With DFT-r2SCAN, we obtain for Sr2Pd3In (space group R-3m) (remark: without LO-TO splitting) a highest optical phonon frequency at Γ of 198 cm⁻¹. Calculations on cubic Laves phase TaCo2 with DFT-PBEsol yield a mean atomic volume of 12 Å³ per atom. As measured, TaCo2 (Fd-3m) has a volume of 12.59 Å³/atom (diffraction).